First-principles data

We ran the RPA on the spins' coupling (on r2SCAN+U's orbitals) on Mg3Mo2O6 (magnesium molybdenum oxide) (C2/m) and found that its lead of parallel spins by the RPA is -448 meV per magnetic atom.
When WSe5 (tungsten selenide) (R3m) is calculated with r2SCAN+rVV10, the volume is 22 Å³/atom.
When SrFe5P3 (strontium iron phosphide) (Cmcm) is calculated with DFT-r2SCAN, the calculated band gap is 0.0 eV.
We ran DFT-HSE06 on ZrTa2O6 (zirconium tantalum oxide) (P21/c) and found that its Young's modulus in HSE06 is 267 GPa, its shear modulus in HSE06 is 101 GPa and its bulk modulus is 243 GPa.
When Mn2RuAl2Ge (manganese ruthenium aluminum germanide) (P4/mmm) is calculated with DFT-r2SCAN, the largest atomic moment is 3.20 μB, the magnetisation is 0.00 T, the size of the spin polarisation at Fermi level is 0.00 % and the lead of parallel spins over the best other order is -193 meV per magnetic atom.
When U3N5 (uranium nitride) (C2/c) is calculated with DFT-r2SCAN, the density is 11.45 g/cm³, the energy above competing phases is 60 meV/atom, the cohesive energy is 6.65 eV/atom and the states at Fermi level is 0.22 per eV per atom.
When the (100) surface of Mn-Fe compound MnFe2 (Cmcm) is calculated with DFT-r2SCAN, the surface energy is 1.9 J/m2.
When NbF4 (C2/m) is calculated with r2SCAN+rVV10, the density is 5.08 g/cm³ and the cohesive energy is 5.33 eV/atom. When NbF4 (I4/mmm) is measured, the density is 4.01 g/cm³ (powder, directly observed density).
We ran DFT-r2SCAN on TmSc3O6 (thulium scandium oxide) (P-1) (remark: 4f levels left out) and found that its calculated band gap is 4.9 eV.
We ran DFT-r2SCAN on BeB12N2 (R-3m) and found that its density is 2.57 g/cm³, its energy above competing phases is -69 meV/atom and its cohesive energy is 6.33 eV/atom.
When the (02-21) surface of Hf-Co compound HfCo3 (R-3m) is calculated with DFT-r2SCAN, the surface energy is 2.4 J/m2.
We ran r2SCAN+D4 on arsenic(III) telluride (P21/c) and found that its bulk modulus is 18 GPa. In experiments on As2Te3 (C2/m), the bulk modulus is 24 GPa (powder, high-pressure X-ray diffraction).